Calculated properties

crystal  symmetry  system  method  remark  ΔHf [eV/atom]  experiment
InTe  P-6m2  -  DFT-LDA  -  -0.32  InTe (I4/mcm): formation enthalpy -17.2 kcal/mol (298 K)
TlGeI3  No. 160  -  DFT (PBEsol)  -  -0.57  -
ZrTiO4  No. 11  -  DFT (PBEsol)  -  -3.29  ZrTiO4 (alloy, Pbcn): formation enthalpy -2024 kJ/mol (298 K, oxide-melt solution calorimetry)
La2RhCuSb4  No. 115  -  PET-OMat-S (machine-learned potential)  -  -0.76  -
ScAl4BN6  No. 156  -  WC  doubtful: it includes the strain energy of another functional's geometry  -1.50  -
HfSnS3Se  No. 156  -  PBE+D3(BJ)  -  -1.07  -
Hf3CN2  No. 12  ordering with C2/m symmetry, 39% of pairs unlike  DFT (PBE)  -  -1.56  -
CSi3O8  C2  -  MS2  doubtful: it includes the strain energy of another functional's geometry  -2.37  -
rock salt VC  -  -  DFT (PBEsol)  -  -0.54  formation enthalpy -0.5229 eV/atom (NaCl type)
PbCdTe2  Cm  -  rev-vdW-DF2  -  -0.23  -
Ge2Ti2Te5  No. 164  -  rev-vdW-DF2  -  -0.35  -
Sn2Si3Ge5  No. 160  -  DFT (PBE)  -  0.09  -